Simulation summary

revPBE+D3 gives AgBiCl6Cs2 double perovskite in Fm-3m a volume of 32.1 Å³ per atom. In the lab, it shows a volume of 31.43 Å³/atom (293 K, diffraction).